Simulation summary

When L10 RhMn (P4/mmm) is calculated with PBEsol, the crystal density is 10.41 g cm⁻³, the ⟨d_NN⟩ is 2.588 Å, the length of lattice vector a is 2.662 Å, the c-axis lattice parameter is 3.552 Å and the average of the 12 shortest interatomic distances from the Rh site is 2.613 Å. Experimentally, it has a = 2.779, c = 3.56 Å (diffraction). When TeAsI (C2/m) is calculated with HSE06+D3, the calculated minimum direct energy gap is 1.338 eV, the modulus of rigidity (Hill average) is 5.90 GPa, the Young's modulus (Voigt–Reuss–Hill average) is 15.75 GPa, the E − E(P3m1) is -2.31 meV per atom and the ν_H is 0.336. We ran r2SCAN+D3(BJ) on C6H4ClAs3 (P-1) (remark: doubtful) and found that its harmonic mean of the directional hole effective masses is 1.071 m₀. When Cs2H2SSe (P-1) is calculated with HSE06, the calculated minimum direct energy gap is 3.906 eV and the median energy of optical excitations is 8.878 eV. We ran PET-MAD-S 1.6 (machine-learned potential) on Si4GeSn3 (P3m1) (+0.8% biaxial strain in the (0001) plane) and found that its volume per atom is 26 Å³/atom. When Mn2IrCo2NiAl2 (Imma) is calculated with SevenNet-l3i5 (machine-learned potential), the modulus of rigidity (Hill average) is 72.50 GPa, the Young's modulus (Voigt–Reuss–Hill average) is 192.8 GPa, the ν_H is 0.330, the polycrystalline longitudinal elastic wave velocity v_l is 5.678 km s⁻¹, the transverse sound velocity v_t of the polycrystalline aggregate is 2.863 km s⁻¹ and the Debye temperature from elastic wave velocities is 411.8 K. We ran r2SCAN on Mn3Co2PtNi2 (Fmm2) (remark: doubtful: it relaxed to a cell whose proportions differ from the given one's by over 8%) and found that its average DOS within approximately ±0.4 eV of the Fermi level is 0.633 states/eV per atom, its modulus of rigidity (Hill average) is 73.52 GPa, its Young's modulus (Voigt–Reuss–Hill average) is 189.7 GPa, its largest local spin magnetic moment μ_spin is 3.814 Bohr magnetons, its ν_H is 0.290 and its polycrystalline longitudinal elastic wave velocity v_l is 5.032 km s⁻¹. We ran PBEsol on Ba2PtNiO6 (Fm-3m) (remark: doubtful) and found that its E_form is -1.6 eV atom⁻¹. We ran HSE06 on SrMgHg2In2 (P-3m1) and found that its E_form is -0.3 eV atom⁻¹. When Y3Cu4As4 (Immm) is calculated with r2SCAN, the E_form is -0.8 eV atom⁻¹. When MgCd2HgS4 (I-42m) (-0.8% uniaxial strain along [100]) is calculated with vdW-DF3-opt2, the electron effective mass is 0.13 m₀. When Zn6S2SeTe3 (P3m1) is calculated with optB88-vdW, the calculated band gap E_g is 0.4 eV.